cesium iridium oxide (CsIrO2) (P-3m1, no. 164) by GGA-PBEsol => average volume per atom 15.1 Å³ per atom
alpha-CuGaO2 by BEEF-vdW => average volume per atom 11.6 Å³ per atom [observed: volume = 11.32 Å³/atom (diffraction)]